At the r2SCAN+rVV10 level, Zr6CrSb2 [P-62m, #189] shows a V/N of 21 A^3/atom.
According to PET-OMat-S (machine-learned potential), LaMnIn5 [P4/mmm, #123] (+1% biaxial strain in the (100) plane) has a strain-induced change in total energy of 1.655 meV per atom and a half-trace of the in-plane stress tensor (compression negative) of 1.011 GPa.
At the CAM-B3LYP level, lakargiite (calcium zirconium trioxide) (+0.8% uniaxial strain along [010]) shows a computed Eg^dir of 8.882 eV and a median energy of optical excitations of 13.63 eV.
At the LAK level, HgMn6S7 [I-4m2, #119] shows a net magnetic moment μ of 2.1 μB per atom.
At the rVV10 level, PSnF7 [P-1] (remark: doubtful) shows a directional harmonic mean hole mass ⟨1/mh*⟩⁻¹ of 4.045 m0.
According to HSE06, Ge2SiN4 [I-42d, #122] (-1% uniaxial strain along [001]) has a computed E_gap of 4.3 eV.
At the N12 level, LaAu4In2 [I4/mmm, #139] shows a computed E_gap of 0.0 eV.
At the OFR2 level, C3H5NSe2 [P-1, #2] shows a computed E_gap of 2.7 eV.
According to HSE06, CoTi2Se4 [C2/m, #12] has a net magnetic moment μ of 0.2 μB per atom.
At the SCAN+rVV10 level, Cu3TaS3Te [R3m, #160] (+1% uniaxial strain along [1-100]) shows a directional harmonic mean hole mass ⟨1/mh*⟩⁻¹ of 0.646 m0.
At the PET-OMat-S (machine-learned potential) level, WTi2Ge3 [Amm2, #38] (remark: without LO-TO splitting) shows a highest phonon wavenumber at q = 0 (without LO–TO splitting) of 289 cm⁻¹.
At the PBEsol level, CoNi3 [P-6m2, #187] (+1% biaxial strain in the (0001) plane) shows a net magnetic moment μ of 0.9 μB per atom. In the lab, unstrained CoNi3 (alloy, Fm-3m) shows a saturation moment per atom of 0.9625 μB (magnetic induction).